{"compound": "CrPO₄", "space_group": "Imma", "method": "r²SCAN+U", "computed minimum direct band gap [eV]": 2.92}
{"compound": "TaSiAs", "space_group": "P4/nmm", "method": "DFT (r2SCAN)", "cell volume per atom [Å3/atom]": 16.1, "lab value": "volume = 16.03 Å³/atom (diffraction)"}
{"compound": "Ag₂CdSnSeS₃", "space_group": "Pc", "method": "r²SCAN+rVV10", "E_form [eV per atom]": -0.42}
{"compound": "ZnIn2GeN4", "space_group": "Pmn21", "system": "temperature: 300", "method": "DFT (r2SCAN)", "largest eigenvalue of κ_lat (r2SCAN, phonon BTE, T = 300 K) [W/m-K]": 36.38, "directionally averaged lattice thermal conductivity κ_l at room temperature for a monoisotopic composition (Peierls–Boltzmann equation, r2SCAN) [W/m-K]": 34.30, "four-phonon contribution to the total scattering rate of heat-carrying phonons at room temperature (BTE, r2SCAN) [%]": 3.8, "MFP below which phonons contribute 50% of κ_lat at room temperature (r²SCAN, BTE) [nm]": 283.8, "lattice contribution to the thermal conductivity along a at room temperature (Boltzmann transport, r2SCAN functional) [W/m-K]": 31.33, "lattice thermal conductivity along the b axis at room temperature (BTE, r2SCAN) [W/m-K]": 31.99}
{"compound": "potassium barium oxide K₂Ba₂O₃", "space_group": "R-3m", "method": "DFT (r2SCAN)", "theoretical density [g/cm^3]": 4.45, "decomposition energy (negative if stable) [meV/atom]": 35, "cohesive energy [eV per atom]": 4.08}
{"compound": "vanadium oxide VO", "space_group": "Pmmn", "system": "temperature: 300, grain: 20, mass of: O, mass: 32.0", "method": "Boltzmann equation in the hybrid HSE06, with O's mass set to 32", "remark": "without scattering by spins", "HSE06 Boltzmann-transport mean phonon thermal conductivity at room temperature with mass substitution on one element [W/m-K]": 63.46, "phonon thermal conductivity κ_ph in the best heat-conducting direction at room temperature from HSE06 Boltzmann transport, with the mass of one atomic species altered [W/m-K]": 76.76, "lowest directional κ_L at room temperature from the HSE06 phonon Boltzmann transport equation with one element's mass modified [W/m-K]": 52.58, "κ_ph along the most conductive direction divided by κ_ph along the least conductive at room temperature (Peierls–Boltzmann equation, HSE06, one element's mass artificially changed)": 1.46, "HSE06-BTE mean phonon thermal conductivity κ_ph at room temperature with no isotope disorder and the mass of one element substituted [W/m-K]": 63.62, "κ_L along a at room temperature (HSE06 BTE, one element's mass changed) [W/m-K]": 76.76}
{"compound": "titanium copper oxide Ti₄CuO₂", "space_group": "Cmcm", "method": "r²SCAN+DMFT at 600 K with no U on the anions", "DMFT optical spectral weight below 0.5 eV relative to band theory [%]": 97, "DMFT luminous transmittance of a 10 nm thick metallic film [%]": 24, "DMFT solar absorptance of a flat surface [%]": 42, "optical absorption coefficient α at λ = 5000 nm (DMFT) [per μm]": 26.4, "reflectivity at 5000 nm (DMFT) [%]": 84, "paramagnetic gap from the DMFT optics calculation [eV]": 0.0}
{"compound": "gadolinium scandium silicide GdScSi", "space_group": "I4/mmm", "method": "DFT (r2SCAN)", "E_form [eV per atom]": -0.73}
{"compound": "(101) marcasite-type RuAs₂ surface", "space_group": "Pnnm", "method": "DFT (r2SCAN)", "work function Φ [eV]": 4.85}
{"compound": "CuZnScTe3", "space_group": "C2/m", "method": "DFT (r2SCAN)", "incompressibility [GPa]": 39}
{"compound": "potassium indium aluminum telluride KInAl₂Te₄", "space_group": "I422", "method": "hybrid DFT (HSE06)", "E_form [eV per atom]": -0.70}
{"compound": "LaNi₄Rh intermetallic", "space_group": "Cmmm", "method": "DFT (r2SCAN)", "ρλ product [10⁻¹⁶ Ω m²]": 13.0, "ρ × λ (best axis) [10⁻¹⁶ Ω m²]": 11.6, "product of bulk resistivity and mean free path along the least favourable axis [10⁻¹⁶ Ω m²]": 13.9, "current spin polarization (I_maj − I_min)/(I_maj + I_min) [%]": -6}
{"compound": "orthorhombic SmAlO₃", "method": "hybrid DFT (HSE06)", "remark": "4f levels left out", "computed minimum direct band gap [eV]": 6.37, "bandgap calculated with spin–orbit coupling (SOC) [eV]": 6.33}
{"compound": "barium silicide Ba₂Si₃", "space_group": "Cmcm", "method": "DFT (r2SCAN)", "E_form [eV per atom]": -0.47}
{"compound": "FeIr2", "space_group": "Immm", "method": "phonons alone in PBEsol, with the spins held in order, at 300 K", "electron mean free path due to electron-phonon scattering at room temperature [nm]": 4.9, "phonon-limited electrical resistivity at room temperature [μΩ cm]": 14.26}
{"compound": "LiRhAl₃ intermetallic", "space_group": "Cmcm", "method": "r²SCAN+rVV10", "lowest optical phonon frequency ω_opt(Γ) [cm^-1]": 96, "ω_max(Γ) without LO-TO splitting [cm^-1]": 500}
{"compound": "scandium niobium oxide ScNbO₄", "space_group": "C2/m", "method": "DFT (r2SCAN)", "optical dielectric constant calculated with r2SCAN": 4.29}
{"compound": "Bi₃(TeO₆)(BO₃)", "space_group": "P6₃", "method": "DFT (r2SCAN)", "E_form [eV per atom]": -1.55}
{"compound": "HoPt intermetallic", "space_group": "Pnma", "method": "linear response in r²SCAN", "dimensionless e-ph coupling constant": 0.28}
{"compound": "Sc₄TaRu₅ intermetallic", "space_group": "R-3m", "system": "spin-orbit: if heavy", "method": "the Boltzmann equation for a metal (r²SCAN, scaled by Ziman's formula, with PBEsol's spin-orbit correction)", "ρ_ph(77 K) from Ziman's formula (r2SCAN, with any SOC correction) [μΩ cm]": 1.05}
{"compound": "cadmium zinc sulfide Cd₄ZnS₅", "space_group": "Cmc2₁", "system": "(110) surface plane", "method": "DFT (r2SCAN)", "surface energy per unit area [J m-2]": 0.45}
{"compound": "lanthanum bismuth selenide La₄Bi₃Se", "space_group": "P2/c", "system": "(121) surface plane", "method": "r²SCAN+rVV10", "surface energy per unit area [J m-2]": 0.64}
{"compound": "Ni2Ge3O8", "space_group": "C2/m", "method": "r²SCAN+U", "E_form [eV per atom]": -1.66}
{"compound": "Sr4TiN4", "space_group": "P-1", "method": "Boltzmann equation in r²SCAN+rVV10", "Wigner coherence term as a fraction of the total lattice thermal conductivity at room temperature (r2SCAN, Boltzmann transport) [%]": 12.28, "κ_L anisotropy (max/min) at room temperature from the r²SCAN phonon BTE": 1.23, "minimum over directions of the lattice thermal conductivity κ_l at room temperature from r2SCAN Boltzmann transport [W/m-K]": 2.60, "mean relative phonon linewidth at room temperature (BTE, r2SCAN) [%]": 2.73, "average κ_L at room temperature (BTE, r2SCAN) [W/m-K]": 2.87}
{"compound": "BaSr3Zr4Se12", "space_group": "Pm", "system": "(101) surface", "method": "DFT (r2SCAN)", "surface energy per unit area [J m-2]": 0.38}
{"compound": "Al4GeSb2Te", "space_group": "I-42m", "method": "r²SCAN+rVV10", "cell volume per atom [Å3/atom]": 27.9}
{"compound": "praseodymium tin telluride Pr₄SnTe₃", "space_group": "I4/mmm", "method": "DFT (r2SCAN)", "width of the hyperbolic energy window [eV]": 0.00, "chroma": 5, "lightness in CIE L*a*b* colour space": 64, "CIE a*": -3, "color coordinate b*": 4, "plasma energy (minimum over polarisation directions) [eV]": 3.46}
{"compound": "NaBS₂", "space_group": "R-3c", "method": "Boltzmann equation in r²SCAN", "mean relative phonon linewidth at room temperature (BTE, r2SCAN) [%]": 10.40}
{"compound": "Ba₃Ir intermetallic", "space_group": "Pnma", "method": "DFT (r2SCAN)", "theoretical density [g/cm^3]": 6.00, "decomposition energy (negative if stable) [meV/atom]": 87, "cohesive energy [eV per atom]": 3.45, "D(E_F) [per eV per atom]": 0.80}
{"compound": "Te₂O₅", "space_group": "P2₁", "method": "r²SCAN+rVV10", "E_form [eV per atom]": -1.09}
{"compound": "sodium manganese vanadium oxide NaMnVO₄", "space_group": "Pnma", "method": "r²SCAN+U", "remark": "without LO-TO splitting", "maximum zone-center phonon frequency (no LO-TO splitting) [cm^-1]": 905}
{"compound": "L21 Co₂MnGa", "method": "Meep, on r²SCAN", "extinction ratio of the wire grid at 365 nm [dB]": 32.9, "wire-grid transmission for the passed polarisation at 365 nm [%]": 71}